## CoIn$_2$Sn [P3m1]
DFT-PBE results
remark: doubtful
mean Fermi velocity: 4.021 10⁵ m/s

## FPSnZn [P4/mmm]
DFT-PBEsol results
remark: doubtful
mean Fermi velocity: 8.730 10⁵ m/s

## AuIn [R$\bar{3}$m]
DFT-PBEsol results
remark: doubtful
mean Fermi velocity: 12.92 10⁵ m/s

## NiAs-type PbPt
RPBE results
remark: doubtful
mean Fermi velocity: 7.750 10⁵ m/s

## hcp iridium, (0001) plane strained biaxially by -2%
LAK results
remark: doubtful
mean Fermi velocity: 5.716 10⁵ m/s

## CrB-type calcium monosilicide [Cmcm]
TPSS results
remark: doubtful
mean Fermi velocity: 3.550 10⁵ m/s

## silver (Ag)
rVV10 results
mean Fermi velocity: 13.85 10⁵ m/s
shear modulus (Hill average): 26.78 GPa
Young's modulus (Hill average): 73.30 GPa
elastic constant C11: 111.9 GPa
elastic constant C12: 83.62 GPa
elastic constant C44: 40.97 GPa
lab value: shear modulus 27 GPa (approximate), Young's modulus 78 GPa (approximate), C11 124 GPa (fcc, 298 K), C12 90.7 GPa (single crystal), C44 46.12 GPa (300 K, adiabatic)

## Sn [R-3m]
DFT-PBE results
remark: doubtful
mean Fermi velocity: 13.57 10⁵ m/s